Computed values

We ran a learned potential, on a structure that the potential relaxed and DFT didn't on SrPd [Fm-3m] and found that its MLIP-relaxed volume (no DFT relaxation) is 28.75 Å3/atom, its energy of formation ΔE$_f$ from a machine-learned interatomic potential at the geometry optimized with that potential rather than DFT is -0.420 eV per atom and its ML-potential decomposition energy (negative if stable, structure relaxed by the potential and not by DFT) is 172 meV/atom.

When Cd$_3$Pt$_4$Zr$_2$Li$_6$ [I4/mmm, No. 139] is calculated with a learned potential, on a structure that the potential relaxed and DFT didn't, the MLIP-relaxed volume (no DFT relaxation) is 16.42 Å3/atom, the energy of formation ΔE$_f$ from a machine-learned interatomic potential at the geometry optimized with that potential rather than DFT is -0.540 eV per atom and the ML-potential decomposition energy (negative if stable, structure relaxed by the potential and not by DFT) is 32 meV/atom.

We ran a learned potential, on a structure that the potential relaxed and DFT didn't on YInAs2O8 [I-4m2] and found that its MLIP-relaxed volume (no DFT relaxation) is 12.38 Å3/atom, its energy of formation ΔE$_f$ from a machine-learned interatomic potential at the geometry optimized with that potential rather than DFT is -2.212 eV per atom and its ML-potential decomposition energy (negative if stable, structure relaxed by the potential and not by DFT) is 30 meV/atom.

We ran a learned potential, on a structure that the potential relaxed and DFT didn't on ScPd3H2 [I4/mmm] and found that its MLIP-relaxed volume (no DFT relaxation) is 11.13 Å3/atom, its energy of formation ΔE$_f$ from a machine-learned interatomic potential at the geometry optimized with that potential rather than DFT is -0.591 eV per atom and its ML-potential decomposition energy (negative if stable, structure relaxed by the potential and not by DFT) is 47 meV/atom.

When PdCuBe3Al [R3m] is calculated with a learned potential, on a structure that the potential relaxed and DFT didn't, the MLIP-relaxed volume (no DFT relaxation) is 10.39 Å3/atom, the energy of formation ΔE$_f$ from a machine-learned interatomic potential at the geometry optimized with that potential rather than DFT is -0.372 eV per atom and the ML-potential decomposition energy (negative if stable, structure relaxed by the potential and not by DFT) is 13 meV/atom.

When TcMoB [Fmmm, No. 69] is calculated with a learned potential, on a structure that the potential relaxed and DFT didn't, the MLIP-relaxed volume (no DFT relaxation) is 11.60 Å3/atom, the energy of formation ΔE$_f$ from a machine-learned interatomic potential at the geometry optimized with that potential rather than DFT is -0.298 eV per atom and the ML-potential decomposition energy (negative if stable, structure relaxed by the potential and not by DFT) is 61 meV/atom.

We ran a learned potential, on a structure that the potential relaxed and DFT didn't on CaSiO3 [P212121] and found that its MLIP-relaxed volume (no DFT relaxation) is 12.69 Å3/atom, its energy of formation ΔE$_f$ from a machine-learned interatomic potential at the geometry optimized with that potential rather than DFT is -3.339 eV per atom and its ML-potential decomposition energy (negative if stable, structure relaxed by the potential and not by DFT) is 78 meV/atom. As measured, CaSiO3 (P-1) has a volume of 13.23 Å³/atom (diffraction). As measured, CaSiO3 (β (wollastonite), P-1) has a formation enthalpy of -378.6 kcal/mol (298 K).

When PdBa$_2$Te [R$\bar{3}$m, No. 166] is calculated with a learned potential, on a structure that the potential relaxed and DFT didn't, the MLIP-relaxed volume (no DFT relaxation) is 37.95 Å3/atom, the energy of formation ΔE$_f$ from a machine-learned interatomic potential at the geometry optimized with that potential rather than DFT is -1.235 eV per atom and the ML-potential decomposition energy (negative if stable, structure relaxed by the potential and not by DFT) is 100 meV/atom.

When Ta$_4$In$_9$F$_{24}$ [P$\bar{3}$, No. 147] is calculated with a learned potential, on a structure that the potential relaxed and DFT didn't, the MLIP-relaxed volume (no DFT relaxation) is 19.71 Å3/atom, the energy of formation ΔE$_f$ from a machine-learned interatomic potential at the geometry optimized with that potential rather than DFT is -2.557 eV per atom and the ML-potential decomposition energy (negative if stable, structure relaxed by the potential and not by DFT) is 61 meV/atom.

We ran a learned potential, on a structure that the potential relaxed and DFT didn't on V$_2$Zr$_3$Si$_3$B [P6$_3$/mcm, No. 193] and found that its MLIP-relaxed volume (no DFT relaxation) is 15.07 Å3/atom, its energy of formation ΔE$_f$ from a machine-learned interatomic potential at the geometry optimized with that potential rather than DFT is -0.781 eV per atom and its ML-potential decomposition energy (negative if stable, structure relaxed by the potential and not by DFT) is 89 meV/atom.

When InMg$_3$B$_4$ [P$\bar{6}$m2, No. 187] is calculated with a learned potential, on a structure that the potential relaxed and DFT didn't, the MLIP-relaxed volume (no DFT relaxation) is 12.44 Å3/atom, the energy of formation ΔE$_f$ from a machine-learned interatomic potential at the geometry optimized with that potential rather than DFT is -0.144 eV per atom and the ML-potential decomposition energy (negative if stable, structure relaxed by the potential and not by DFT) is 11 meV/atom.

When TaPt2Zn [I4/mmm] is calculated with a learned potential, on a structure that the potential relaxed and DFT didn't, the MLIP-relaxed volume (no DFT relaxation) is 15.08 Å3/atom, the energy of formation ΔE$_f$ from a machine-learned interatomic potential at the geometry optimized with that potential rather than DFT is -0.561 eV per atom and the ML-potential decomposition energy (negative if stable, structure relaxed by the potential and not by DFT) is 118 meV/atom.

When Cs3PtSnGe3 [P21/m] is calculated with a learned potential, on a structure that the potential relaxed and DFT didn't, the MLIP-relaxed volume (no DFT relaxation) is 35.50 Å3/atom, the energy of formation ΔE$_f$ from a machine-learned interatomic potential at the geometry optimized with that potential rather than DFT is -0.266 eV per atom and the ML-potential decomposition energy (negative if stable, structure relaxed by the potential and not by DFT) is 86 meV/atom.

We ran a learned potential, on a structure that the potential relaxed and DFT didn't on YIr2BeSi [I4mm] and found that its MLIP-relaxed volume (no DFT relaxation) is 15.37 Å3/atom, its energy of formation ΔE$_f$ from a machine-learned interatomic potential at the geometry optimized with that potential rather than DFT is -0.926 eV per atom and its ML-potential decomposition energy (negative if stable, structure relaxed by the potential and not by DFT) is -14 meV/atom.

When TcAs [P-6m2] is calculated with a learned potential, on a structure that the potential relaxed and DFT didn't, the MLIP-relaxed volume (no DFT relaxation) is 15.66 Å3/atom, the energy of formation ΔE$_f$ from a machine-learned interatomic potential at the geometry optimized with that potential rather than DFT is -0.112 eV per atom and the ML-potential decomposition energy (negative if stable, structure relaxed by the potential and not by DFT) is 172 meV/atom.

When Sn$_4$RhLiNa$_2$ [P4/mmm, No. 123] is calculated with a learned potential, on a structure that the potential relaxed and DFT didn't, the MLIP-relaxed volume (no DFT relaxation) is 21.23 Å3/atom, the energy of formation ΔE$_f$ from a machine-learned interatomic potential at the geometry optimized with that potential rather than DFT is -0.326 eV per atom and the ML-potential decomposition energy (negative if stable, structure relaxed by the potential and not by DFT) is 46 meV/atom.

We ran a learned potential, on a structure that the potential relaxed and DFT didn't on MgBeB2O5 [P21/c] and found that its MLIP-relaxed volume (no DFT relaxation) is 9.11 Å3/atom, its energy of formation ΔE$_f$ from a machine-learned interatomic potential at the geometry optimized with that potential rather than DFT is -2.918 eV per atom and its ML-potential decomposition energy (negative if stable, structure relaxed by the potential and not by DFT) is 38 meV/atom.

When NaLuRe2N6 [Pc] is calculated with a learned potential, on a structure that the potential relaxed and DFT didn't, the MLIP-relaxed volume (no DFT relaxation) is 11.42 Å3/atom, the energy of formation ΔE$_f$ from a machine-learned interatomic potential at the geometry optimized with that potential rather than DFT is -0.224 eV per atom and the ML-potential decomposition energy (negative if stable, structure relaxed by the potential and not by DFT) is 316 meV/atom.

When Sn$_4$Ag$_2$Sb$_2$P [R$\bar{3}$m, No. 166] is calculated with a learned potential, on a structure that the potential relaxed and DFT didn't, the MLIP-relaxed volume (no DFT relaxation) is 24.51 Å3/atom, the energy of formation ΔE$_f$ from a machine-learned interatomic potential at the geometry optimized with that potential rather than DFT is 0.077 eV per atom and the ML-potential decomposition energy (negative if stable, structure relaxed by the potential and not by DFT) is 116 meV/atom.

We ran a learned potential, on a structure that the potential relaxed and DFT didn't on CsRu2Pd2As3 [P4mm] and found that its MLIP-relaxed volume (no DFT relaxation) is 20.76 Å3/atom, its energy of formation ΔE$_f$ from a machine-learned interatomic potential at the geometry optimized with that potential rather than DFT is -0.324 eV per atom and its ML-potential decomposition energy (negative if stable, structure relaxed by the potential and not by DFT) is 107 meV/atom.

We ran a learned potential, on a structure that the potential relaxed and DFT didn't on TcY$_2$H$_4$ [I4/mmm, No. 139] and found that its MLIP-relaxed volume (no DFT relaxation) is 12.10 Å3/atom, its energy of formation ΔE$_f$ from a machine-learned interatomic potential at the geometry optimized with that potential rather than DFT is -0.524 eV per atom and its ML-potential decomposition energy (negative if stable, structure relaxed by the potential and not by DFT) is 143 meV/atom.

When NaCa4Rh3H12 [Im-3m] is calculated with a learned potential, on a structure that the potential relaxed and DFT didn't, the MLIP-relaxed volume (no DFT relaxation) is 10.04 Å3/atom, the energy of formation ΔE$_f$ from a machine-learned interatomic potential at the geometry optimized with that potential rather than DFT is -0.491 eV per atom and the ML-potential decomposition energy (negative if stable, structure relaxed by the potential and not by DFT) is 74 meV/atom.

We ran a learned potential, on a structure that the potential relaxed and DFT didn't on BeCuLi$_2$P$_2$ [P$\bar{4}$m2, No. 115] and found that its MLIP-relaxed volume (no DFT relaxation) is 13.35 Å3/atom, its energy of formation ΔE$_f$ from a machine-learned interatomic potential at the geometry optimized with that potential rather than DFT is -0.514 eV per atom and its ML-potential decomposition energy (negative if stable, structure relaxed by the potential and not by DFT) is 59 meV/atom.

We ran a learned potential, on a structure that the potential relaxed and DFT didn't on Zn$_2$NiLi$_6$Si$_3$ [P3m1, No. 156] and found that its MLIP-relaxed volume (no DFT relaxation) is 12.80 Å3/atom, its energy of formation ΔE$_f$ from a machine-learned interatomic potential at the geometry optimized with that potential rather than DFT is -0.292 eV per atom and its ML-potential decomposition energy (negative if stable, structure relaxed by the potential and not by DFT) is 26 meV/atom.

We ran a learned potential, on a structure that the potential relaxed and DFT didn't on Bi$_2$TlLi$_3$ [Cmce, No. 64] and found that its MLIP-relaxed volume (no DFT relaxation) is 25.92 Å3/atom, its energy of formation ΔE$_f$ from a machine-learned interatomic potential at the geometry optimized with that potential rather than DFT is -0.347 eV per atom and its ML-potential decomposition energy (negative if stable, structure relaxed by the potential and not by DFT) is 96 meV/atom.

When Tc$_3$Ti [Fm$\bar{3}$m, No. 225] is calculated with a learned potential, on a structure that the potential relaxed and DFT didn't, the MLIP-relaxed volume (no DFT relaxation) is 14.49 Å3/atom, the energy of formation ΔE$_f$ from a machine-learned interatomic potential at the geometry optimized with that potential rather than DFT is -0.220 eV per atom and the ML-potential decomposition energy (negative if stable, structure relaxed by the potential and not by DFT) is 58 meV/atom.

When Bi$_2$Li$_3$Na [P6$_3$/mmc, No. 194] is calculated with a learned potential, on a structure that the potential relaxed and DFT didn't, the MLIP-relaxed volume (no DFT relaxation) is 22.77 Å3/atom, the energy of formation ΔE$_f$ from a machine-learned interatomic potential at the geometry optimized with that potential rather than DFT is -0.504 eV per atom and the ML-potential decomposition energy (negative if stable, structure relaxed by the potential and not by DFT) is 42 meV/atom.

When Y$_2$TlTe$_6$ [I4/mmm, No. 139] is calculated with a learned potential, on a structure that the potential relaxed and DFT didn't, the MLIP-relaxed volume (no DFT relaxation) is 30.57 Å3/atom, the energy of formation ΔE$_f$ from a machine-learned interatomic potential at the geometry optimized with that potential rather than DFT is -0.966 eV per atom and the ML-potential decomposition energy (negative if stable, structure relaxed by the potential and not by DFT) is 57 meV/atom.

When Nb2Be2B [Fdd2] is calculated with a learned potential, on a structure that the potential relaxed and DFT didn't, the MLIP-relaxed volume (no DFT relaxation) is 11.20 Å3/atom, the energy of formation ΔE$_f$ from a machine-learned interatomic potential at the geometry optimized with that potential rather than DFT is -0.276 eV per atom and the ML-potential decomposition energy (negative if stable, structure relaxed by the potential and not by DFT) is 226 meV/atom.

When InPd$_2$Y$_2$ [Cmmm, No. 65] is calculated with a learned potential, on a structure that the potential relaxed and DFT didn't, the MLIP-relaxed volume (no DFT relaxation) is 21.95 Å3/atom, the energy of formation ΔE$_f$ from a machine-learned interatomic potential at the geometry optimized with that potential rather than DFT is -0.904 eV per atom and the ML-potential decomposition energy (negative if stable, structure relaxed by the potential and not by DFT) is 35 meV/atom.

We ran a learned potential, on a structure that the potential relaxed and DFT didn't on In$_4$Pt$_4$Na [I422, No. 97] and found that its MLIP-relaxed volume (no DFT relaxation) is 23.19 Å3/atom, its energy of formation ΔE$_f$ from a machine-learned interatomic potential at the geometry optimized with that potential rather than DFT is -0.216 eV per atom and its ML-potential decomposition energy (negative if stable, structure relaxed by the potential and not by DFT) is 288 meV/atom.

When TiAuSn [F-43m] is calculated with a learned potential, on a structure that the potential relaxed and DFT didn't, the MLIP-relaxed volume (no DFT relaxation) is 20.70 Å3/atom, the energy of formation ΔE$_f$ from a machine-learned interatomic potential at the geometry optimized with that potential rather than DFT is -0.279 eV per atom and the ML-potential decomposition energy (negative if stable, structure relaxed by the potential and not by DFT) is 104 meV/atom.